With r2SCAN+rVV10, we obtain for GaSiAsO5 (#14) an atomic volume of 14.0 Å³/atom.
Calculations on AlMoSiO5 (#26) with r2SCAN yield an atomic volume of 11.8 Å³/atom.
With r2SCAN+rVV10, we obtain for LuBiSnO6 (lutetium bismuth tin oxide) (#33) an atomic volume of 12.6 Å³/atom.
With r2SCAN+rVV10, we obtain for Au4S (gold sulfide) (#6) (spin polarisation off) an atomic volume of 20.0 Å³/atom.
Calculations on TaCoAs2 (tantalum cobalt arsenide) (#194) with r2SCAN yield an atomic volume of 15.4 Å³/atom.
With r2SCAN+U, we obtain for CeTm2O4 (cerium thulium oxide) (#166) an atomic volume of 13.7 Å³/atom.
With r2SCAN, we obtain for Sr3Al2O6 (strontium aluminum oxide) (#139) an atomic volume of 12.9 Å³/atom.
Calculations on Ba3FeWN5 (barium iron tungsten nitride) (#15) with r2SCAN yield an atomic volume of 18.5 Å³/atom.
Calculations on CuCoIn2Se5 (copper cobalt indium selenide) (#1) with r2SCAN+rVV10 yield an atomic volume of 23.6 Å³/atom.
With r2SCAN, we obtain for GaSi (gallium silicide) (#51) an atomic volume of 19.1 Å³/atom.
Calculations on Zr5TiN2 (Cmcm) with r2SCAN yield an atomic volume of 17.4 Å³/atom.
Calculations on CaLaO2 (calcium lanthanum oxide) (#141) with r2SCAN yield an atomic volume of 15.6 Å³/atom.
Calculations on Sr2MnOS3 (#1) with r2SCAN yield an atomic volume of 23.0 Å³/atom.
With r2SCAN+rVV10, we obtain for Ag4PtSe3 (silver platinum selenide) (#148) an atomic volume of 19.8 Å³/atom.
Calculations on Al2Ge3N4 (#29) with r2SCAN yield an atomic volume of 13.4 Å³/atom.
Calculations on CaCu2O3 (calcium copper oxide) (#59) with r2SCAN yield an atomic volume of 12.2 Å³/atom.
With r2SCAN+U, we obtain for NiCr2O4 (nickel chromium oxide) (#74) an atomic volume of 10.3 Å³/atom. When NiCr2O4 (I41/amd) is measured, the volume is 10.07 Å³/atom (diffraction).
With r2SCAN, we obtain for Ti3ZnC2 MAX phase an atomic volume of 12.6 Å³/atom.
Calculations on Lu2RuO6 (lutetium ruthenium oxide) (#15) with r2SCAN yield an atomic volume of 12.1 Å³/atom.
Calculations on Ca2MoO5 (calcium molybdenum oxide) (#14) (spin polarisation off) with r2SCAN yield an atomic volume of 12.7 Å³/atom.
Calculations on CaHfO (P3m1) with r2SCAN yield an atomic volume of 16.7 Å³/atom.
With r2SCAN+rVV10, we obtain for Mg2NiP2 (magnesium nickel phosphide) (#71) an atomic volume of 16.4 Å³/atom.
Calculations on Zr2FePd intermetallic (#225) with r2SCAN yield an atomic volume of 17.8 Å³/atom.
With r2SCAN+rVV10, we obtain for Al2TeS5 (P1) an atomic volume of 24.4 Å³/atom.
Calculations on quartz (SiO2) (#154) with r2SCAN yield an atomic volume of 12.6 Å³/atom. In the lab, it shows a volume of 12.55 Å³/atom (diffraction).
With r2SCAN, we obtain for BaTiAs2 (barium titanium arsenide) (#11) an atomic volume of 27.2 Å³/atom.
Calculations on CrNbO5 (chromium niobium oxide) (#2) with r2SCAN+U+rVV10 yield an atomic volume of 12.7 Å³/atom.
Calculations on Bi2Se3 (bismuth selenide) (#227) with r2SCAN+rVV10 yield an atomic volume of 37.1 Å³/atom. In experiments on Bi2Se3 (R-3m), the volume is 28.38 Å³/atom (diffraction).
Calculations on Cs2MgNbTe4 (I-42m) with r2SCAN yield an atomic volume of 39.9 Å³/atom.
Calculations on V3Ni intermetallic (#223) with r2SCAN yield an atomic volume of 12.5 Å³/atom.
Calculations on ScZrPt2GeAs (#11) with r2SCAN+D4 yield an atomic volume of 17.0 Å³/atom.
Calculations on ZnMo2O5 (zinc molybdenum oxide) (#156) with r2SCAN yield an atomic volume of 11.0 Å³/atom.